Calculated properties

| formula | symmetry | case | observed | method | remark | result |
|---|---|---|---|---|---|---|
| BaGeAs2O8 | C2/m | -1.6% biaxial strain in the (001) plane | - | DFT-r2SCAN | - | maximum distance from As to its first-shell neighbors 1.710 Å; strain along the (001) plane normal 0.892 % |
| ilmenite-type ZnSnO3 | R-3, no. 148 | ε_[0001] = -1%, uniaxial | - | DFT-r2SCAN | - | cell volume per atom 11.4 Å^3/atom |
| Hf3MoC3N | Amm2, no. 38 | - | - | PBEsol+DMFT | - | largest long-lived d-shell local moment in the paramagnetic state 0.181 μB; largest instantaneous d-shell magnetic moment 1.744 μB; mass enhancement m*/m 1.093 |
| indium β-alumina (InAl11O17) | - | biaxially strained by -1% in the (10-10) plane | - | PET-OMat-S (machine-learned potential) | - | cell volume per atom 10.9 Å^3/atom |
| Mo3NP | Cmcm, no. 63 | - | - | DFT-HSE06 | - | cell volume per atom 12.4 Å^3/atom |
| Ti3Cu2NiGa2Al | Amm2, no. 38 | - | - | DFT-r2SCAN | - | volumetric mass density 6.487 g cm⁻³; mean distance to the closest neighbouring atom 2.514 Å; a-axis length 3.092 Å; b lattice parameter 11.95 Å; c 6.868 Å; mean bond length between the Cu site and its 11 nearest neighbours 2.692 Å |
| Pt3Ge | Imma | - | - | RPA@r²SCAN | - | formation energy from the elements -0.33 eV atom⁻¹ |
| ordered MnP0.25As0.75 | Pm, no. 6 | - | - | DFT-r2SCAN | - | magnetization M 1.01 μB per atom |
| LiCa2AgCl6 | R3, no. 146 | biaxially strained by +2% in the (0001) plane | - | DFT-HSE06 | - | cell volume per atom 25.5 Å^3/atom |
| Pt2Fe5Pd | Imm2, no. 44 | lattice fixed to that of Mn2Fe5Pd | - | DFT-HSE06 | - | magnetization M 1.92 μB per atom |
| Ta7W | R-3m, no. 166 | - | - | EAM (force field) | - | modulus of rigidity (Hill average) 76.17 GPa; Young's modulus (Voigt–Reuss–Hill average) 203.4 GPa; C11 317.3 GPa; C12 156.7 GPa; C13 144.1 GPa; C33 325.6 GPa |
| HfSn3O8 | P2, no. 3 | P = 6 GPa | - | mBJ | - | m_e* 0.38 m0 |
| Ta5C3As2 | R-3m, no. 166 | - | - | HSE12s | - | computed E_g 0.00 eV |
| wolframite-type GaTaO4 | P2/c | +1% biaxial strain in the (010) plane | - | HSE06+BSE | - | BSE refractive index at 589 nm 2.268 |
| Ga5Al3Sb5As3 | Pm, no. 6 | - | - | DFT-PBEsol | - | cell volume per atom 26.8 Å^3/atom |
| Ni3AuInBi | P-6m2, no. 187 | - | - | DFT (LDA) | - | cell volume per atom 15.8 Å^3/atom |
| bct Sn | I4/mmm, no. 139 | - | a = 3.182, c = 5.831 Å (diffraction); Sn (β (white), I41/amd): density 7290 kg/m³, or 7.29 g/cm³ (293 K) | DFT-PBEsol | - | a-axis length 3.905 Å; c 3.416 Å; volumetric mass density 7.569 g cm⁻³; mean distance to the closest neighbouring atom 3.247 Å; minimum nearest-neighbour distance for Sn 3.247 Å |
| MnZn4Cd2 | I4/mmm | - | - | DFT-HSE06 | not the ground state | density of states within about 0.2 eV of the Fermi energy 0.381 states/eV per atom; spin polarization ratio near the Fermi energy -29.12 %; max. atomic spin moment m_s 4.253 μB |
| Mn2O3 | Ia-3, no. 206 | - | - | DFT-r2SCAN | - | lowest zone-center optical phonon frequency (negative if imaginary) -42.32 1/cm |
| SnGe4Si7 | Cm, no. 8 | biaxially strained by -2% in the (010) plane | - | DFT (LDA) | - | cell volume per atom 21.1 Å^3/atom |
| RbLiCuAs | P21/m, no. 11 | biaxially strained by +1% in the (001) plane | - | DFT-HSE06 | - | maximum distance from Rb to its first-shell neighbors 4.340 Å; strain along the (001) plane normal -0.929 % |
| GaAl4P2As3 | I-4m2, no. 119 | - | - | DFT-r2SCAN | - | formation energy from the elements -0.62 eV atom⁻¹ |
| Pb3CdSSe3 | Imm2, no. 44 | ε_[100] = -1%, uniaxial | - | r²SCAN+rVV10 | - | a-axis length 4.062 Å; b lattice parameter 8.600 Å; c 12.25 Å; volumetric mass density 7.786 g cm⁻³; mean distance to the closest neighbouring atom 2.776 Å; minimum first-shell distance around S 2.694 Å |
| AgAlS2 | R3m | - | AgAlS2 (chalcopyrite, I-42d): refractive index 2.3 | HSE06+BSE | - | 589 nm reflectivity 23.90 %; RI at 589 nm 2.913 |